Simulation summary

AgBiP₂S₆ [P1̄, triclinic] by LAK → lattice parameter a 6.578 Å, cell length b 7.404 Å, unit-cell edge length c 9.832 Å, unit cell angle ∠(b, c) 92.51 degrees, β 90.79 degrees, γ 94.71 degrees; vs experimental value: a = 6.383, b = 7.144, c = 9.537 Å (single crystal, 298 K, single-crystal X-ray diffraction, on the paper's own axes)
hexagonal perovskite Ba₃MgSb₂O₉ by PBE0 → lattice parameter a 5.850 Å, unit-cell edge length c 14.447 Å; vs experimental value: a = 5.844, c = 14.409 Å (diffraction)